Computed values

TiB3N4 in Pm by LDA (remark: doubtful: it includes the strain energy of another functional's geometry) → ΔEf -1.5 eV per atom
Al2SrS4 in No. 97 by MACE-MPA-0+D3(BJ) (machine-learned potential) → cell volume per atom 23 Å3/atom
AlZn2AgO4 in No. 121 by PET-OMat-S (machine-learned potential) → isotropic shear modulus μ (Hill approximation) 33.39 GPa, Young's modulus (Voigt–Reuss–Hill average) 91.72 GPa, elastic stiffness constant C11 160.8 GPa, elastic stiffness constant C12 117.3 GPa, elastic stiffness constant C13 105.9 GPa, elastic stiffness constant C33 127.5 GPa
BSi2As in No. 122, under biaxial strain of +0.5% in the (100) plane by LDA → theoretical bandgap energy 0.0 eV
Pb3GeSi6 in No. 160 by r2SCAN (remark: without LO-TO splitting) → ω_max(Γ) 454 cm^-1
CrB4 in Immm, +1.6% uniaxial strain along [100], other dimensions held by LDA → D(E) averaged from about 0.2 eV below to about 0.2 eV above EF 0.115 states/eV per atom, elastic strain energy 2.772 meV per atom, stress along the uniaxial loading direction (positive for tension) 7.824 GPa
Ta2MoSe4Te2 in P3m1 by r2SCAN+rVV10 → D(E) averaged from about 0.2 eV below to about 0.2 eV above EF 0.646 states/eV per atom
Ti2Ta4C3 in No. 156 by r2SCAN+SOC → cell volume per atom 14 Å3/atom
HfCu2 in P6/mmm by r2SCAN → lattice parameter along the a axis 4.224 angstrom, cell parameter along the c axis 2.874 angstrom, mass density 11.43 g cm⁻³, mean nearest-neighbor separation 2.569 angstrom
ScCuTe2 in P-421m by optB88-vdW → ΔEf -0.8 eV per atom
SnPt2S2Se4 in C2/m by rVV10 → cell volume per atom 23 Å3/atom
BN in No. 42, at 1.5 gigapascals by GW (G₀W₀@HSE06) → theoretical direct band gap 6.866 eV [measured: BN (hexagonal (layered), P63/mmc): smallest direct gap = 6.42 eV (film, 300 K, photocurrent excitation spectroscopy)]
ordered Mg0.2Zn0.8Se0.4Te0.6 in No. 119, under uniaxial strain of -1.2% in the [001] direction by PBEsol → cell volume per atom 26 Å3/atom
Ti3C2V in No. 194 by r2SCAN+SOC → cell volume per atom 12 Å3/atom
stannite CdCu2GeSe4 by PET-OMAD-S (machine-learned potential) → elastic stiffness constant C44 31.61 GPa, ν (Hill average) 0.341, vL (polycrystal) 4.011 km/s, vt (polycrystal) 1.971 km/s, Debye temperature from elastic wave velocities 233.1 K
RhMoV6 in No. 65 by PBEsol (remark: without LO-TO splitting) → ω_max(Γ) 311 cm^-1